crystal & space group & case & theory & calculated Eg [eV] & lab value \\
\hline
BiFeO4 & I41md, #109 & (110) surface plane, film thickness 4.8 Å & hybrid DFT (HSE06) & 0.86 & - \\
Al4RhRu3 & P4/mmm, #123 & (110) surface plane, film thickness 10.5 Å & hybrid DFT (HSE06) & 0.00 & - \\
Cu12PtNi & P-1, #2 & - & r²SCAN+rVV10 & 0.00 & - \\
Ga3PdRh2Sc3 & P-62m, #189 & (10-10) surface plane, film thickness 12.4 Å & r²SCAN+SOC & 0.00 & - \\
Nb2Ti3 & I4/mmm, #139 & (001) surface plane, film thickness 21.8 Å & WC & 0.00 & - \\
VTiN & P4/nmm, #129 & (100) surface plane, film thickness 7.5 Å & DFT (PBEsol) & 0.00 & - \\
PtVMn4C2 & Immm, #71 & - & hybrid DFT (HSE06) & 0.00 & - \\
HfSSe & C2/c, #15 & 2D form, 2-layer & HSE12s & 1.56 & - \\
ZnCu4Ni4 & I4/mmm, #139 & - & DFT (LDA) & 0.00 & - \\
Ni3SrO4 & Pm-3n, #223 & - & OFR2 & 0.00 & - \\
Nb5MoN6 & P-31m & - & hybrid DFT (HSE06) & 0.00 & - \\
YCaS2 & P4/mmm, #123 & (110) surface plane, film thickness 11.0 Å & hybrid DFT (HSE06) & 0.00 & - \\
TiBr2 & Cm & - & HSE06+D3 & 1.09 & - \\
Sn2Au3Mg8 & Cmmm, #65 & (110) surface plane, film thickness 7.6 Å & DFT (PBEsol) & 0.00 & - \\
IrAsTe & P21/c, #14 & (001) surface plane, film thickness 12.4 Å & SCAN+rVV10 & 0.28 & - \\
Fe3La2 & P-3m1, #164 & - & MS-PBEl & 0.00 & - \\
AlIn2Sr2 & C2/m, #12 & (100) surface plane, film thickness 10.4 Å & hybrid DFT (HSE06) & 0.00 & - \\
GaSb & P42/mnm & (001) surface, 8.7 Å film & DFT (PBEsol) & 0.67 & bulk GaSb (sphalerite, F-43m): band gap = 0.72 eV \\
AgPSe & Pnma, #62 & (100) surface plane, film thickness 6.1 Å & hybrid DFT (HSE06) & 0.00 & - \\
Zr2SeTe3 & Pm & - & r²SCAN+D3(BJ) & 0.00 & - \\
FeNbS5 & P21/m, #11 & 2D form, 1-layer-thick film & HSEsol & 0.00 & - \\
ScNbN2 & P63/mmc & - & HISS & 0.67 & - \\
AlLa3Mg & Cmcm, #63 & (001) surface plane, film thickness 8.2 Å & hybrid DFT (HSE06) & 0.00 & - \\
Ni2Pt & - & (010) slab, thickness t ≈ 11 Å & BLYP & 0.00 & - \\
Cu6Ba3SiGe2 & C2/m, #12 & - & DFT (PBEsol) & 0.00 & - \\
Ta5Mo2 & - & (001) film, about 14 Å thick ({310} on the underlying cubic axes), with V for the outermost Ta & hybrid DFT (HSE06) & 0.00 & - \\
ZnHgTe2 & Pna21, #33 & (100) surface plane, film thickness 3.8 Å & hybrid DFT (HSE06) & 2.19 & - \\
Bi4Ti & C2/c, #15 & - & r²SCAN+SOC & 0.00 & - \\
TeO2 & Fdd2 & (010) surface, 10.6 Å film & DFT (r2SCAN) & 3.56 & bulk TeO2 (P43212): band gap = 3.69 eV (powder, 295 K, diffuse reflectance) \\
AgPd6Fe2 & - & (001) slab, approximately 8 Å thick, indexed in the ordered unit cell, with Mn on the outermost Fe sites & hybrid DFT (HSE06) & 0.00 & - \\
WTe2 & Pmn21 & sheet, 1 layer & rev-vdW-DF2 & 0.00 & WTe2 (1T' monolayer, Pmn21): band gap = 0.06 eV (monolayer, film, ARPES) \\
Sn2LaLi & Cmcm, #63 & (100) surface plane, film thickness 11.3 Å & hybrid DFT (HSE06) & 0.00 & - \\